Calculated properties

monoclinic ordered Al0.5Ga1.5O3 [Cm, monoclinic] by PBE -> density 5.162 g/cm³, mean distance to the nearest neighbour 1.852 Å, mean distance from Al to its 4 nearest neighbours 1.803 Å
trigonal Ga6PN5 [P31m, trigonal] by PBE -> density 5.518 g/cm³, mean distance to the nearest neighbour 2.006 Å, lattice constant a 5.768 Å, lattice constant c 5.425 Å, mean distance from P to its 4 nearest neighbours 2.295 Å, mean distance from N to its 4 nearest neighbours 1.995 Å
cubic ordered AuAl0.5Ga1.5 [Pn-3m, cubic] by r2SCAN -> density 9.443 g/cm³, mean distance to the nearest neighbour 2.620 Å, lattice constant a 6.051 Å, mean distance from Al to its 4 nearest neighbours 2.620 Å, mean distance from Ga to its 4 nearest neighbours 2.620 Å
B3P2N [Cmc21] by PBE -> density 3.119 g/cm³, mean distance to the nearest neighbour 1.719 Å, lattice constant a 9.015 Å, lattice constant b 5.178 Å, lattice constant c 4.944 Å, mean distance from N to its 4 nearest neighbours 1.626 Å
monoclinic In4GaAs3Sb2 [Cm, monoclinic] by PBE -> density 5.343 g/cm³, mean distance to the nearest neighbour 2.664 Å, lattice constant a 14.75 Å, lattice constant b 4.442 Å, lattice constant c 10.89 Å, β of the conventional cell 119.7 °
cubic ordered Ta0.75Nb0.25 [Fm-3m, cubic] by PBE -> density 14.47 g/cm³, mean distance to the nearest neighbour 2.872 Å, lattice constant a 6.633 Å, mean distance from Nb to its 8 nearest neighbours 2.872 Å, mean distance from Ta to its 8 nearest neighbours 2.872 Å
cubic La2Zr2O7 (lanthanum zirconate) [Fd-3m, cubic] by PBEsol -> density 6.139 g/cm³, mean distance to the nearest neighbour 2.159 Å, lattice constant a 10.74 Å, mean distance from La to its 8 nearest neighbours 2.540 Å; vs experiment: density = 6.05 g/cm³, a = 10.795 Å (powder XRD at ambient conditions)
monoclinic TaAsO5 [C2/c, monoclinic] by r2SCAN -> density 5.852 g/cm³, mean distance to the nearest neighbour 1.754 Å, lattice constant a 7.715 Å, lattice constant b 7.547 Å, lattice constant c 7.522 Å, β of the conventional cell 119.5 °
monoclinic CsAg2Cl2Br [P2_1/m, monoclinic] by PBEsol -> density 4.642 g/cm³, mean distance to the nearest neighbour 2.723 Å, lattice constant a 7.901 Å, lattice constant b 5.753 Å, lattice constant c 8.278 Å, β of the conventional cell 108.2 °
B1 titanium carbide by PBEsol -> density 5.021 g/cm³, mean distance to the nearest neighbour 2.147 Å, mean distance from Ti to its 6 nearest neighbours 2.147 Å; vs experiment: density = 4.9 g/cm³ (fibre)
monoclinic Mg3ZnSSeTe2 [Pm, monoclinic] by PBEsol -> density 3.827 g/cm³, mean distance to the nearest neighbour 2.526 Å, lattice constant a 6.979 Å, lattice constant b 4.239 Å, lattice constant c 7.401 Å, β of the conventional cell 90.74 °
SnPbSi2Ge4 [I-4] by r2SCAN -> density 5.538 g/cm³, mean distance to the nearest neighbour 2.478 Å, lattice constant a 5.885 Å, lattice constant c 11.65 Å, mean distance from Si to its 4 nearest neighbours 2.414 Å, mean distance from Pb to its 4 nearest neighbours 2.707 Å
orthorhombic In3AlGa2P2As4 [C222, orthorhombic] by PBE -> density 4.743 g/cm³, mean distance to the nearest neighbour 2.502 Å, lattice constant a 5.868 Å, lattice constant b 17.62 Å, lattice constant c 5.908 Å, mean distance from Ga to its 4 nearest neighbours 2.471 Å
RuPtPd4Bi6 [R-3] by PBEsol -> density 12.49 g/cm³, mean distance to the nearest neighbour 2.757 Å, lattice constant a 7.376 Å, lattice constant c 16.73 Å, mean distance from Pt to its 8 nearest neighbours 2.841 Å, mean distance from Ru to its 8 nearest neighbours 2.785 Å
orthorhombic Cs2NiPd2Se4 [Fmmm, orthorhombic] by PBE -> density 5.180 g/cm³, mean distance to the nearest neighbour 2.695 Å, lattice constant a 6.661 Å, lattice constant b 10.89 Å, lattice constant c 15.08 Å, mean distance from Ni to its 4 nearest neighbours 2.343 Å
orthorhombic ordered Si0.5Sn0.125Ge0.375 [Fmm2, orthorhombic] by PBE -> density 4.000 g/cm³, mean distance to the nearest neighbour 2.441 Å, lattice constant a 8.060 Å, lattice constant b 8.092 Å, lattice constant c 11.43 Å, mean distance from Ge to its 4 nearest neighbours 2.479 Å
monoclinic In3Ga3As5P [Cm, monoclinic] by PBEsol -> density 5.313 g/cm³, mean distance to the nearest neighbour 2.486 Å, lattice constant a 7.145 Å, lattice constant b 12.38 Å, lattice constant c 7.184 Å, β of the conventional cell 109.3 °
hexagonal Al4B4N4SbAs3 [P-6m2, hexagonal] by PBE+D3(BJ) -> density 3.644 g/cm³, mean distance to the nearest neighbour 1.898 Å, lattice constant a 6.616 Å, lattice constant c 6.656 Å, mean distance from As to its 3 nearest neighbours 1.876 Å, mean distance from Sb to its 3 nearest neighbours 2.015 Å
tetragonal Cs2InAlBr4Cl2 [I4/mmm, tetragonal] by PBEsol -> density 4.020 g/cm³, mean distance to the nearest neighbour 2.772 Å, lattice constant a 7.901 Å, lattice constant c 10.56 Å, mean distance from Br to its nearest neighbour 2.531 Å, mean distance from Cl to its nearest neighbour 2.305 Å
monoclinic ordered AlP0.5Sb0.5 [Pm, monoclinic] by r2SCAN -> density 3.489 g/cm³, mean distance to the nearest neighbour 2.450 Å, lattice constant a 7.141 Å, lattice constant b 4.113 Å, lattice constant c 10.05 Å, β of the conventional cell 90.12 °
monoclinic CdHg4ZnSe3Te3 [Cm, monoclinic] by r2SCAN -> density 7.085 g/cm³, mean distance to the nearest neighbour 2.670 Å, lattice constant a 16.57 Å, lattice constant b 4.445 Å, lattice constant c 10.58 Å, β of the conventional cell 105.7 °
orthorhombic B3PN2 [Cmc2_1, orthorhombic] by PBE -> density 3.266 g/cm³, mean distance to the nearest neighbour 1.661 Å, lattice constant a 8.408 Å, lattice constant b 4.812 Å, lattice constant c 4.596 Å, mean distance from N to its 4 nearest neighbours 1.631 Å
hexagonal Ba3NBi [P6_3/mmc, hexagonal] by PBE -> density 6.048 g/cm³, mean distance to the nearest neighbour 2.928 Å, lattice constant a 7.726 Å, lattice constant c 6.745 Å, mean distance from Bi to its 12 nearest neighbours 3.990 Å; vs experiment: a = 7.613, c = 6.681 Å (Guinier powder XRD)
SnSiO4 [P21] by PBEsol -> density 3.994 g/cm³, mean distance to the nearest neighbour 1.749 Å, lattice constant a 5.316 Å, lattice constant b 4.219 Å, lattice constant c 7.816 Å, β of the conventional cell 90.03 °